When a substitutional carbon impurity at the nitrogen site (C$_{N}$) (site 4 of 7) in rhombohedral Hf$_4$Zr$_2$TiN$_7$ [R3m, no. 160] (4.76% C-doped) is calculated with mTASK, the average DOS within approximately ±0.4 eV of the Fermi level is 0.284 states/eV per atom.
We ran GGA-PBEsol on hexagonal Y$_5$Ge$_3$ [P6$_3$/mcm, no. 193] and found that its average DOS within approximately ±0.4 eV of the Fermi level is 0.644 states/eV per atom.
We ran LDA on a substitutional indium impurity at the calcium site (In$_{Ca}$) in lime (CaO) (substituted fraction x = 1/27) and found that its net magnetic moment of the simulation cell (spin only) is 0.986 Bohr magnetons and its maximum local spin moment is 0.289 Bohr magnetons.
We ran PET-OMAD-S (machine-learned potential) on the monoclinic Sr$_2$Bi$_2$O$_2$Se$_3$(010) surface [C2/m, no. 12] (slab thickness = 8.1 Å) and found that its γ$_{surf}$ is 0.56 J m⁻².
When the tetragonal Ca$_4$PdAg(101) surface [P4/mcc, no. 124] (slab thickness = 9.5 Å) is calculated with r²SCAN+rVV10 (remark: doubtful: it includes the strain energy of another functional's geometry), the γ$_{surf}$ is 0.67 J m⁻².
When In substituting for Ga (next to 4 Sb) in Ga4Al2AsSb5 [P1] (1 in 12) is calculated with r²SCAN, the unit-cell parameter a is 6.088 Å, the b-axis length is 7.456 Å, the c is 8.611 Å, the average nearest-neighbor distance at the 4-coordinate dopant site is 2.786 Å and the ΔV$_{atom}$/V$_{atom}$ is 1.120 %.
When the orthorhombic SrMgGe(100) surface [Pnma, no. 62] (slab thickness = 3.9 Å) is calculated with HSE (remark: doubtful: it includes the strain energy of another functional's geometry), the γ$_{surf}$ is 0.91 J m⁻².
We ran r²SCAN on ScGa2CrO6 [R3] (remark: doubtful) and found that its hole eff. mass (directional harmonic avg.) is 3.462 m₀.
Experiment gives CoPt (P4/mmm) an ordered moment of 1.7 μB (for Co, on a powder). When L10 CoPt [P4/mmm] is calculated with GGA-PBEsol, the average DOS within approximately ±0.4 eV of the Fermi level is 1.175 states/eV per atom, the spin polarization near E$_F$ is -53.35 % and the maximum local spin moment is 1.851 Bohr magnetons.
When a neutral vacancy on the thallium sublattice (V$_{Tl}$) in monoclinic LiTl$_2$SbCl$_6$ [C2/m, no. 12] (30-atom supercell) is calculated with HSE, the calculated widest gap in the density of states around E$_F$ is 2.516 eV, the calculated energy of the lowest unoccupied state relative to the highest occupied state is 0.850 eV, the net magnetic moment of the simulation cell (spin only) is 1 Bohr magnetons and the maximum local spin moment is 0.213 Bohr magnetons.
We ran Stillinger-Weber (force field) on tetragonal Hg$_2$ZnTe$_3$ [I-4m2, no. 119] and found that its elastic stiffness coefficient c$_{44}$ is 17.68 GPa, its Hill-averaged Poisson ratio is 0.344, its polycrystalline longitudinal sound velocity is 3.006 km/s, its polycrystalline transverse sound velocity is 1.464 km/s and its elastic-constant Debye temperature T$_D$ is 154.6 K.
When the monoclinic HfZrW$_2$C$_4$(010) surface [C2/m, no. 12] (slab thickness = 6.3 Å) is calculated with PET-MAD-S 1.6 (machine-learned potential), the γ$_{surf}$ is 2.97 J m⁻².
We ran LDA on a neutral O vacancy in CaCu3Sn4O12 [Im-3] (40-atom cell, from the pure elements) (remark: doubtful: it includes the strain energy of another functional's geometry) and found that its formation enthalpy is 3.38 eV.
We ran HSE on a neutral zirconium-on-nickel antisite (Zr$_{Ni}$) (7-fold site) in hexagonal ZrNi$_3$Ge$_2$ [P6$_3$/mmc, no. 194] (36-atom cell, μ$_i$ = μ$_i$(pure element)) (remark: doubtful: it includes the strain energy of another functional's geometry) and found that its formation enthalpy is 1.15 eV.
When a substitutional lithium impurity at the palladium site (Li$_{Pd}$) in tetragonal MgPd$_2$Ag [P4/mmm, no. 123] (substituted fraction x = 1/16) is calculated with HSE, the energy of substitution is 0.17 eV.
When rhombohedral Zr$_2$Nb$_3$Fe [R-3m, no. 166] is calculated with HSE, the calculated E$_g$ is 0.00 eV.
When the orthorhombic Ag$_7$Cu(100) surface [Cmmm, no. 65] (slab thickness = 19.4 Å) is calculated with LDA (remark: doubtful: it includes the strain energy of another functional's geometry), the γ$_{surf}$ is 1.38 J m⁻².
We ran HSEsol on the (010) surface of CaMnF6 [C2/m] (8.6 Å film) and found that its net spin moment is 0.38 Bohr magnetons per atom.
We ran HSE on a sheet of TlGeF2Br [P21/m] (1 layer) (remark: doubtful: the cell may not be fully relaxed) and found that its calculated direct band gap is 3.808 eV.
When Ag substituting for Rh in YRuRh2C [Cmmm] (1 in 12) is calculated with PET-OMat-S (machine-learned potential), the energy of substitution is 1.60 eV.
When the orthorhombic ordered InP$_{0.5}$As$_{0.5}$(110) surface [Pca2$_1$, no. 29] (slab thickness = 10.3 Å) is calculated with HISS, the ionisation energy is 5.16 eV.
When the tetragonal NbNi$_2$(001) surface [I4/mmm, no. 139] (slab thickness = 7.8 Å) is calculated with MS1, the average DOS within approximately ±0.2 eV of the Fermi level is 0.956 states/eV per atom.
We ran GGA-PBEsol on orthorhombic NiPt$_3$TiSi$_3$ [Cmm2, no. 35] and found that its average DOS within approximately ±0.4 eV of the Fermi level is 0.534 states/eV per atom.
We ran HISS on the orthorhombic K$_2$CuNbSe$_4$(010) surface [Fddd, no. 70] (slab thickness = 10.0 Å) (remark: doubtful: it includes the strain energy of another functional's geometry) and found that its γ$_{surf}$ is 0.22 J m⁻².